{"formula": "tetragonal MgZnO2", "sg": "P-4m2, tetragonal", "xc": "PET-OMAD-S (machine-learned potential)", "VRH shear modulus G [GPa]": 42.19, "polycrystalline Young's modulus (Hill) [GPa]": 114.1, "highest Gamma-point phonon wavenumber of the calculated cell [cm⁻¹]": 530.2, "Poisson's ratio (Voigt–Reuss–Hill average)": 0.352, "longitudinal acoustic velocity (polycrystalline average) [km/s]": 6.595, "transverse elastic wave velocity in the polycrystal [km/s]": 3.148}
{"formula": "cubic HfRuRhGa", "sg": "F-43m, cubic", "xc": "DFT (LDA)", "Poisson's ratio (Voigt–Reuss–Hill average)": 0.301, "longitudinal acoustic velocity (polycrystalline average) [km/s]": 5.402, "transverse elastic wave velocity in the polycrystal [km/s]": 2.881, "elastic-constant Debye temperature T_D [K]": 392.4}
{"formula": "orthorhombic W3TiC4", "sg": "Cmm2, orthorhombic", "xc": "PET-MAD-S 1.6 (machine-learned potential)", "volume per atom [Å³/atom]": 10.5}
{"formula": "Pt3MoSe2Te6", "sg": "P3m1", "xc": "r2SCAN+rVV10", "volumetric mass density [g/cm3]": 8.987, "average distance from each atom to its closest neighbor [Å]": 2.677, "unit cell dimension a [Å]": 3.698, "c-axis length [Å]": 25.03, "average distance from the Pt site to its 6 nearest neighbors [Å]": 2.655}
{"formula": "trigonal Ga4In2PSb5", "sg": "P3m1, trigonal", "xc": "MACE-MPA-0 (machine-learned potential)", "VRH shear modulus G [GPa]": 21.97, "polycrystalline Young's modulus (Hill) [GPa]": 56.97, "elastic constant C11 [GPa]": 80.30, "elastic constant C12 [GPa]": 30.63, "elastic constant C13 [GPa]": 26.19, "elastic constant C33 [GPa]": 93.98}
{"formula": "cubic CrPb4", "sg": "Im-3m, cubic", "xc": "PBEsol+SOC", "remark": "not the ground state", "density of states within about 0.2 eV of the Fermi energy [states/eV per atom]": 0.666, "maximum spin magnetic moment on a single atom [μ_B]": 3.219, "maximum absolute m_orb over all atomic sites [μ_B]": 0.015}
{"formula": "rhombohedral TaNb2B6", "sg": "R-3m, rhombohedral", "xc": "PBEsol+DMFT", "maximum PM-phase persistent d-shell moment [μ_B]": 0.037, "largest instantaneous d-shell magnetic moment [μ_B]": 1.677, "quasiparticle mass renormalisation": 1.044}
{"formula": "monoclinic Ba2V3O9", "sg": "P2_1, monoclinic", "case": "-1% equibiaxial strain in (001)", "xc": "BEEF-vdW", "net spin moment [Bohr magnetons per atom]": 0.07}
{"formula": "KMgCuS2", "sg": "P2/c", "xc": "SevenNet-0 (machine-learned potential)", "VRH shear modulus G [GPa]": 7.75, "polycrystalline Young's modulus (Hill) [GPa]": 20.87, "Poisson's ratio (Voigt–Reuss–Hill average)": 0.347, "longitudinal acoustic velocity (polycrystalline average) [km/s]": 3.540, "transverse elastic wave velocity in the polycrystal [km/s]": 1.715, "elastic-constant Debye temperature T_D [K]": 198.7}
{"formula": "Ga3NP2", "sg": "Imm2", "case": "+1.6% biaxial strain in the (001) plane", "xc": "DFT (r2SCAN)", "volume per atom [Å³/atom]": 17.2}
{"formula": "Sr2BeAs2", "sg": "Cmc21", "xc": "DFT (r2SCAN)", "unit cell dimension a [Å]": 4.112, "lattice parameter b [Å]": 17.40, "c-axis length [Å]": 7.456, "volumetric mass density [g/cm3]": 4.159, "average distance from each atom to its closest neighbor [Å]": 2.603, "average distance from Sr to its 8 nearest neighbors [Å]": 3.219}
{"formula": "L12 VPd3", "xc": "HISS", "remark": "not the ground state", "density of states within about 0.2 eV of the Fermi energy [states/eV per atom]": 0.463, "spin polarization P close to the Fermi level [%]": -52.76, "maximum spin magnetic moment on a single atom [μ_B]": 2.583}
{"formula": "monoclinic RbTlIn2Cl4", "sg": "P2/m, monoclinic", "case": "+2.4% equibiaxial strain in (010)", "xc": "hybrid DFT (HSE06)", "theoretical VBM–CBM gap [eV]": 2.88}
{"formula": "tetragonal AgZr3", "sg": "I4/mmm, tetragonal", "case": "fixed MgZr3 cell", "xc": "DFT-PBEsol", "remark": "without LO-TO splitting", "maximum zone-center phonon frequency (no LO-TO splitting) [cm⁻¹]": 175}
{"formula": "orthorhombic RbKAuAs", "sg": "Amm2, orthorhombic", "xc": "DFT (r2SCAN)", "remark": "without LO-TO splitting", "maximum zone-center phonon frequency (no LO-TO splitting) [cm⁻¹]": 208}
{"formula": "cubic V4SnTe8", "sg": "F-43m, cubic", "xc": "DFT-PBEsol", "net spin moment [Bohr magnetons per atom]": 0.32}
{"formula": "brookite TiO2", "sg": "Pbca, orthorhombic", "case": "shear strain of +6.75% between the [100] and [001] directions", "xc": "hybrid DFT (HSE06)", "average distance from each atom to its closest neighbor [Å]": 1.869, "smallest first-neighbour distance of titanium [Å]": 1.829, "maximum first-shell bond length around titanium [Å]": 2.106}
{"formula": "tetragonal Y3In", "sg": "P4/mmm, tetragonal", "xc": "PET-OMat-S (machine-learned potential)", "volume per atom [Å³/atom]": 30.0}
{"formula": "monoclinic Ca4Cu3AuGa2", "sg": "Cm, monoclinic", "xc": "rev-vdW-DF2", "theoretical VBM–CBM gap [eV]": 0.00}
{"formula": "hexagonal KSrCO3F", "sg": "P-6m2, hexagonal", "case": "-3% biaxial (0001) strain at constant perpendicular cell length", "xc": "DFT (r2SCAN)", "average distance from each atom to its closest neighbor [Å]": 1.823, "smallest first-neighbour distance of potassium [Å]": 2.878, "maximum first-shell bond length around potassium [Å]": 2.941}
{"formula": "monoclinic N2S3O2", "sg": "C2/c, monoclinic", "case": "8 GPa", "xc": "RS-DDH", "theoretical VBM–CBM gap [eV]": 1.87}
{"formula": "La4SnSe3", "sg": "I4/mmm", "case": "+0.8% uniaxial strain along [100]", "xc": "DFT (r2SCAN)", "c-axis length [Å]": 12.48, "volumetric mass density [g/cm3]": 6.170, "average distance from each atom to its closest neighbor [Å]": 3.104, "smallest first-neighbour distance of selenium [Å]": 3.075, "maximum first-shell bond length around selenium [Å]": 3.149, "average Poisson strain [%]": -0.083}
{"formula": "tetragonal Y2IrNiB2N2", "sg": "P-4m2, tetragonal", "xc": "MACE-MPA-0 (machine-learned potential)", "elastic constant C44 [GPa]": 86.45, "Poisson's ratio (Voigt–Reuss–Hill average)": 0.290, "longitudinal acoustic velocity (polycrystalline average) [km/s]": 6.145, "transverse elastic wave velocity in the polycrystal [km/s]": 3.341, "elastic-constant Debye temperature T_D [K]": 484.1}
{"formula": "tetragonal BaCdIn3", "sg": "I-4m2, tetragonal", "case": "under uniaxial strain of +1% in the [100] direction", "xc": "PET-MAD-S 1.6 (machine-learned potential)", "frequency of the lowest Γ-point optical mode (negative values denote imaginary frequencies) [cm⁻¹]": 28.83}
{"formula": "Tl2SnHg2Te4", "sg": "C2/m", "xc": "HISS+SOC", "theoretical VBM–CBM gap [eV]": 0.75}
{"formula": "tetragonal IrSn2", "sg": "P4_2/mnm, tetragonal", "xc": "DFT (r2SCAN)", "formation energy per atom [eV/atom]": -0.22}
{"formula": "Fe2CrCSn", "sg": "P4/mmm", "case": "-3% uniaxial strain along [001]", "xc": "mBEEF", "density of states within about 0.2 eV of the Fermi energy [states/eV per atom]": 0.759, "spin polarization P close to the Fermi level [%]": -29.01, "maximum spin magnetic moment on a single atom [μ_B]": 2.035, "strain energy per atom [meV atom⁻¹]": 6.087, "uniaxial stress σ (positive in tension) [GPa]": -2.326}
{"formula": "HfTiZnIn", "sg": "P4mm", "case": "-1.2% biaxial strain in the (001) plane", "xc": "PET-OMAD-S (machine-learned potential)", "strain energy per atom [meV atom⁻¹]": 2.057, "mean in-plane stress (negative in compression) [GPa]": -1.553}
{"formula": "rhombohedral Pb4CdSTe4", "sg": "R3m, rhombohedral", "xc": "r2SCAN+rVV10", "remark": "doubtful", "electron band mass [m0]": 0.16}
{"formula": "monoclinic K2S2O5", "sg": "P2_1/m, monoclinic", "case": "-2.25% equibiaxial strain in (001)", "experimental value": "K2S2O5 (P21/m): a = 6.921, b = 6.16, c = 7.537 Å (single crystal, 298 K, single-crystal X-ray diffraction, on the paper's own axes); unstrained K2S2O5 (P21/m): density = 2.3 g/cm³ (298 K)", "xc": "hybrid DFT (HSE06)", "unit cell dimension a [Å]": 6.836, "lattice parameter b [Å]": 6.055, "c-axis length [Å]": 8.000, "volumetric mass density [g/cm3]": 2.262, "average distance from each atom to its closest neighbor [Å]": 1.755, "smallest first-neighbour distance of potassium [Å]": 2.672}
{"formula": "LaYAg2", "sg": "P4/mmm", "xc": "DFT (LDA)", "density of states within about 0.2 eV of the Fermi energy [states/eV per atom]": 0.906, "avg. Fermi velocity v_F [10⁵ m/s]": 3.926}
{"formula": "wurtzite BN", "experimental value": "density = 3.49 g/cm³ (w-BN, wurtzite-like)", "xc": "DFT (r2SCAN)", "volumetric mass density [g/cm3]": 3.485, "average distance from each atom to its closest neighbor [Å]": 1.562, "average distance from B to its 4 nearest neighbors [Å]": 1.566}